Calculated properties

monoclinic AlGa3S4Br4 [#8] | r²SCAN (remark: doubtful: it includes the strain energy of another functional's geometry) | formation enthalpy -1.06 eV atom⁻¹
tetragonal Ti2MnFeIr2Al2 [#115] | PBEsol | density of states within about 0.2 eV of the Fermi energy 0.569 states/eV per atom | spin polarization P close to the Fermi level -79.26 % | largest atomic spin magnetic moment 0.952 μ_B | magnetocrystalline anisotropy energy (positive for an easy axis) -0.031 meV per atom | magnetocrystalline anisotropy energy density (positive for an easy axis) -0.375 MJ/m³ | orbital magnetic moment of the most magnetic element 0.066 μ_B
rhombohedral RbBiSTe [#160] | PBEsol | calculated min. direct gap 1.359 eV
tetragonal uranium gold antimonide (UAuSb2) [#129], +2% (001) biaxial strain | PBEsol | unit-cell parameter a 4.433 angstrom | c lattice constant 9.457 angstrom | mass per unit volume 12.12 g/cm³ | nearest-neighbor distance averaged over all atoms 3.026 angstrom | minimum first-shell coordination distance d_min of U 3.170 angstrom | longest U bond length in the first coordination shell 3.255 angstrom [experiment: unstrained UAuSb2 (P4/nmm): a = 4.375, c = 9.831 Å]
monoclinic C6H10F6N2Si [#13], under 2 GPa | r²SCAN+rVV10 | m_e* 1.93 m_0
monoclinic Al4PAsSb2 [#8], under uniaxial strain of -3% in the [001] direction | HSE06 | unit-cell parameter a 13.81 angstrom | lattice parameter b 4.191 angstrom | c lattice constant 6.980 angstrom | mass per unit volume 3.823 g/cm³ | nearest-neighbor distance averaged over all atoms 2.456 angstrom | minimum first-shell coordination distance d_min of As 2.422 angstrom
orthorhombic InGa3AsBi3 [#38] | PBEsol | formation enthalpy 0.00 eV atom⁻¹
In4BiAs2 [P1] | PET-OMat-S (machine-learned potential) (remark: without LO-TO splitting) | top zone-centre optical mode 202 1/cm
NaBaP [F-43m] | RS-DDH | calculated energy gap 1.97 eV
cubic gold tin antimonide (AuSnSb) [#216] | PET-OMAD-S (machine-learned potential) | elastic stiffness c11 97.43 GPa | elastic stiffness c12 71.36 GPa | elastic stiffness c44 0.05 GPa
MgPbSSe [R3m] | vdW-DF-cx | calculated min. direct gap 1.145 eV
hexagonal BaCaNH [#186] | LAK | average volume per atom 19.9 Å³/atom